First-principles data

When HfZr2SnO8 (space group Amm2) (under +2.25% shear between [001] and [100]) is calculated with DFT (PBE), the calculated smallest direct gap is 3.054 eV.

We ran DFT (PBE) on In3GaO6 (space group R3) (-2.4% biaxial strain in the (0001) plane) (remark: doubtful) and found that its hole mass (harmonic mean over directions) is 1.496 m_e.

When TaSbO5 (space group Pm) (under biaxial strain of -1.5% in the (001) plane) is calculated with DFT (PBEsol) (remark: without LO-TO splitting), the highest zone-center phonon frequency is 938 cm-1.

We ran r2SCAN meta-GGA on Mg4ZrSnO8 (space group P2/m) (under biaxial strain of +3% in the (001) plane) and found that its calculated smallest direct gap is 3.943 eV.

We ran r2SCAN meta-GGA on In2AsN (space group P-4m2) (under biaxial strain of -3% in the (001) plane) and found that its lattice constant a is 3.810 Å, its lattice constant c is 5.753 Å, its density is 6.334 g/cm³, its mean distance to the nearest neighbour is 2.314 Å, its shortest distance from In to its first shell of neighbours is 2.231 Å and its longest distance from In to its first shell of neighbours is 2.231 Å.

When Hf2Zr2C3N (space group R-3m) (under biaxial strain of -3.6% in the (0001) plane) is calculated with DFT (PBEsol), the lattice constant a is 3.148 Å, the lattice constant c is 32.60 Å, the density is 10.50 g/cm³, the mean distance to the nearest neighbour is 2.242 Å, the shortest distance from C to its first shell of neighbours is 2.211 Å and the longest distance from C to its first shell of neighbours is 2.318 Å.

When cubic Ag2O (space group Pn-3m) (+1.6% uniaxial strain along [110], other dimensions held) is calculated with DFT (PBE), the mean distance to the nearest neighbour is 2.094 Å, the shortest distance from O to its first shell of neighbours is 2.093 Å and the longest distance from O to its first shell of neighbours is 2.095 Å.

We ran DFT (PBEsol) on InTe (space group I4/mcm) and found that its volume is 30.5 Å³/atom. In experiments on InTe (Fm-3m), the volume is 29.22 Å³/atom (diffraction).